When InGaB₂N₄ in Amm2 (+3.6% strain along [010], no Poisson relaxation) is calculated with r2SCAN, the lowest optical phonon frequency at Γ (imaginary shown as negative) is -274.0 cm⁻¹, the direction-averaged optical dielectric constant is 6.025 and the mean long-wavelength refractive index is 2.455.
When ScGa₂N₃ in Imm2 is calculated with PET-OMAD-S (machine-learned potential), the lowest optical phonon frequency at Γ (imaginary shown as negative) is 162.4 cm⁻¹, the average κL at room temperature is 65.63 W m⁻¹ K⁻¹ and the isotropic average of the lattice thermal conductivity tensor at room temperature in the absence of isotopic disorder is 69.42 W m⁻¹ K⁻¹.
When Y2NiSi in Amm2 (on the lattice of Y2IrSi) is calculated with HSE06, the lowest optical phonon frequency at Γ (imaginary shown as negative) is 112.4 cm⁻¹.
We ran r2SCAN on In₂Ga₂AlAs₅ in Imm2 and found that its lowest optical phonon frequency at Γ (imaginary shown as negative) is 52.23 cm⁻¹.
When filled β-cristobalite-type CsTaN2 in Fd-3m is calculated with PET-OMat-S (machine-learned potential), the lowest optical phonon frequency at Γ (imaginary shown as negative) is -91.04 cm⁻¹.
We ran PBEsol on SrCaMgS3 in C2/c (on the lattice of SrCaMgSe3) and found that its lowest optical phonon frequency at Γ (imaginary shown as negative) is -124.0 cm⁻¹.
As measured, unstrained SnO2 (P42/mnm) has a thermal conductivity of 0.311 W/(cm K) (ceramic, 315 K, 98 wt% SnO2, bulk density 6.5 g/cm3) and a thermal conductivity of 98 W/(m K) (along c, 300 K). As measured, unstrained SnO2 (rutile, P42/mnm) has a thermal conductivity of 55 W/(m K) (in the basal plane). When rutile SnO2 in P42/mnm (+1.5% biaxial strain in the (100) plane) is calculated with r2SCAN, the lowest optical phonon frequency at Γ (imaginary shown as negative) is 129.5 cm⁻¹, the average κL at room temperature is 41.53 W m⁻¹ K⁻¹, the lattice thermal conductivity perpendicular to the c axis at room temperature is 36.11 W m⁻¹ K⁻¹, the c-axis component of the lattice thermal conductivity tensor at room temperature is 52.38 W m⁻¹ K⁻¹ and the isotropic average of the lattice thermal conductivity tensor at room temperature in the absence of isotopic disorder is 43.66 W m⁻¹ K⁻¹.
When Ag₃In₂ in P3̄m1 is calculated with MACE-MPA-0 (machine-learned potential), the lowest optical phonon frequency at Γ (imaginary shown as negative) is 46.12 cm⁻¹.
When LaO2 in Immm is calculated with PBEsol, the lowest optical phonon frequency at Γ (imaginary shown as negative) is 114.8 cm⁻¹, the average κL at room temperature is 8.880 W m⁻¹ K⁻¹ and the isotropic average of the lattice thermal conductivity tensor at room temperature in the absence of isotopic disorder is 8.887 W m⁻¹ K⁻¹.
When MoRu₃Ge₂ in P4/mmm is calculated with HSE12s, the lowest optical phonon frequency at Γ (imaginary shown as negative) is 93.19 cm⁻¹.
When Zr₂In in P6₃/mmc is calculated with vdW-DF-C09, the lowest optical phonon frequency at Γ (imaginary shown as negative) is 62.56 cm⁻¹.
We ran PET-MAD-S 1.6 (machine-learned potential) on Cs₂TiSe₃ in Cmcm (-1% isotropic strain within the (010) plane) and found that its lowest optical phonon frequency at Γ (imaginary shown as negative) is 17.93 cm⁻¹.